DFT results

## LiGaGe(11-20) in P6_3mc, hexagonal
r2SCAN results
surface energy σ: 0.79 J/m2

## LaMg2PN4 in I-42m
PBEsol ΔSCF, scaled to measurement results
predicted lowest Ce³⁺ 4f → 5d excitation energy: 2.55 eV

## Li2MgPb in Fm-3m, cubic
r2SCAN+rVV10 results
elongation of the Wulff shape: 1
flatness of the equilibrium crystal shape: 1
average surface energy of the equilibrium crystal shape: 0.698 J/m2
nanoparticle formation energy (size 5 nm): -0.200 eV per atom
particle sphericity from the Wulff construction: 0.96

## barium hexafluoronickelate(IV) in R-3m, rhombohedral
r2SCAN results
volume: 13.5 Å^3/atom

## CsCl-type YTl, non-spin-polarized
r2SCAN results
formation energy: -0.46 eV per atom

## Zr3AsTe3(001) in P2_1/m, monoclinic
RPBE results
DFT (RPBE) adsorption energy for H*: 0.47 eV
E_ads of OH (RPBE): -0.88 eV
E_ads(H) − E_ads(OH) (RPBE): 1.35 eV

## TlAl15As16S48 in Cm, monoclinic
optB86b-vdW results
calculated density: 3.21 g/cm^3
formation energy ΔEcp relative to the most competing phases: 57 meV per atom

## Ag16InB15Se32 in I-4, tetragonal
r2SCANh results
calculated band gap Eg: 2.47 eV

## Zr4Ni2N in Fd-3m
r2SCAN results
elongation of the Wulff shape: 1
flatness of the equilibrium crystal shape: 1
average surface energy of the equilibrium crystal shape: 2.11 J/m2
nanoparticle formation energy (size 5 nm): -0.584 eV per atom
particle sphericity from the Wulff construction: 0.99

## Bi16Mg7PtO48(113) in Fmmm, orthorhombic
r2SCAN results
surface energy σ: 1.30 J/m2

## LiAlTe2 in I-42d, elements: metals
r2SCAN results
formation energy of the most stable exchange antisite pair: 1.35 eV

## Hf6OsMo11O48 in Cm, monoclinic
r2SCAN+rVV10 results
G-modulus: 23 GPa
Young modulus: 56 GPa